Calculated properties

ordered LaPd$_{2}$Sn$_{1.5}$Si$_{0.5}$ (P-4m2, tetragonal) was studied in r2SCAN, where its density equals 8.313 g/cm³, its mean distance to the nearest neighbour equals 2.779 Å, its lattice constant a equals 4.542 Å, its lattice constant c equals 10.53 Å and its mean distance from the Sn site to its first shell of neighbours equals 2.637 Å.

willemite-II silicon nitride was studied in PBE0@PBE, where its theoretical smallest direct gap equals 6.440 eV. When Si3N4 (c (cubic), Fd-3m) is measured, the band gap is 4.8 eV.

Within PBEsol, WIr$_{2}$Ga (P4/mmm, tetragonal) is found to have an elastic Debye temperature of 366.7 K.

Within MACE-MPA-0 (machine-learned potential), NbVN (P4/nmm, tetragonal) is found to have a volume of 11.8 Å³/atom.

C$_{16}$H$_{10}$O$_{4}$S$_{10}$ (P-1, triclinic) was studied in PET-MAD-S 1.6+D3(BJ) (machine-learned potential), where its volume equals 13.1 Å³/atom. In experiments on it, the volume is 13.41 Å³/atom (110 K, diffraction).

Within r2SCAN, Co4AgNi (P-6m2) is found to have an elastic constant C13 of 95.36 GPa, an elastic constant C33 of 311.1 GPa, an elastic constant C44 of 49.56 GPa, a largest spin moment on one atom of 1.933 μB, a Poisson's ratio (Hill average) of 0.319 and a longitudinal speed of sound in a polycrystal of 5.530 km/s.

Within OFR2, V$_{3}$Nb$_{3}$Ge$_{2}$Si (P-62m, hexagonal) (at 10 GPa) is found to have a density of states within about 0.2 eV of the Fermi level of 0.607 states/eV per atom, a spin polarisation near the Fermi level of -33.67 % and a largest spin moment on one atom of 1.067 μB.

Within r²SCAN+D4, C$_{8}$H$_{8}$N$_{2}$O$_{2}$ (C2/c, monoclinic) (at 3 GPa) is found to have an electron effective mass of 1.52 m_e.

C$_{16}$H$_{11}$N$_{3}$ (P-1, triclinic) (at 2 GPa) was studied in M08-SO, where its theoretical smallest direct gap equals 4.618 eV.

Within r2SCAN, LaPtPO (P4/nmm, tetragonal) is found to have a volume of 18.1 Å³/atom.

Within PET-OMAD-S (machine-learned potential), Mg$_{2}$IrRhZn$_{4}$ (Amm2, orthorhombic) (remark: without LO-TO splitting) is found to have a highest zone-center phonon of 297 cm-1.

ordered SnHgSe$_{0.5}$Te$_{1.5}$ (R-3m, rhombohedral) was studied in optB88-vdW (remark: doubtful: it includes the strain energy of another functional's geometry), where its formation energy equals -0.25 eV/atom.